First-principles data

Within MS2, marokite (CaMn₂O₄) is found to have a μ_spin(Mn) of 3.10 Bohr magnetons. Measurements on it find an ordered moment of 3.6 μB (orthorhombic, for Mn, 4.2 K).
C15 ZrMo₂ was studied in MS2, where its length of lattice vector a equals 7.566 angstrom. When it is measured, a = 7.61 Å (diffraction).
B1 PbSe was studied in DFT-PBEsol, where its TO phonon frequency at Γ equals 50.3 cm^-1. When it is measured, the zone-centre TO phonon is 44 cm⁻¹ (NaCl type, 77 K).
Within B3LYP, KLuW₂O₈ (C2/c) is found to have a calculated Eg^dir of 5.38 eV.
Zr₅Pb₃ (P6₃/mcm) was studied in DFT-PBEsol, where its length of lattice vector a equals 8.549 angstrom and its lattice parameter c equals 5.798 angstrom. When it is measured, a = 8.529, c = 5.852 Å (diffraction).
Within AM05, RbPSe6 (Pca21) is found to have a cell volume per atom of 31 A^3/atom. Experimentally, it has a volume of 28.92 Å³/atom (293 K, diffraction).
Within B3LYP, OsTe₂ (Pa-3) is found to have a calculated band-gap energy of 1.1 eV.
Within rVV10, Fe2(SeO3)3 (P63/m) (remark: in its own antiferromagnetic order) is found to have a magnetic moment per atom of 0.0 Bohr magnetons per atom.
K₂Zn(CN)₄ (Fd-3m) was studied in B3LYP, where its elastic stiffness constant C33 equals 25.1 GPa, its elastic stiffness constant C44 equals 4.4 GPa and its elastic stiffness constant C66 equals 4.4 GPa.
Within PET-MAD (a learned potential that was trained on r2SCAN), at its own relaxed structure and not DFT's, K₂S (Fm-3m) is found to have a cell volume per atom of 34 A^3/atom. In the lab, it shows a volume of 33.65 Å³/atom (diffraction).
Within DFT-r2SCAN, CoPS₃ (C2/m) is found to have a length of lattice vector a of 5.915 angstrom, a b-axis lattice constant of 10.226 angstrom, a lattice parameter c of 6.870 angstrom and an interaxial angle β of 106.98 °. Measurements on it find a = 5.844, b = 10.127, c = 6.562 Å (monoclinic C2/m, diffraction, on the paper's own axes).
Within G0W0@r2SCAN, plus r2SCAN's shift by spin-orbit coupling, antifluorite Na2Se (Fm-3m) (on the r2SCAN+rVV10 structure) is found to have a calculated Eg^dir of 4.11 eV.
Within B3LYP, thenardite-type Ag₂SO₄ is found to have a calculated band-gap energy of 3.3 eV. In the lab, it shows an optical gap of 3.86 eV (at room temperature, by diffuse reflectance, on a polycrystalline sample).
Within revPBE, Ba₃Bi₂TeO₉ (P-3c1) is found to have a length of lattice vector a of 6.298 angstrom and a lattice parameter c of 15.199 angstrom. In experiments on Ba3Bi2TeO9 (P-3c1), a = 6.183, c = 14.864 Å (diffraction).
Within HSE06+D3, eulytite-type Bi₄Ge₃O₁₂ is found to have a formation energy of -1.5 eV/atom.
Ba₄Ga₄SnSe₁₂ (P-42₁c) was studied in PBE+D3, where its cell volume per atom equals 29 A^3/atom. As measured, it has a volume of 28.69 Å³/atom (153 K, diffraction).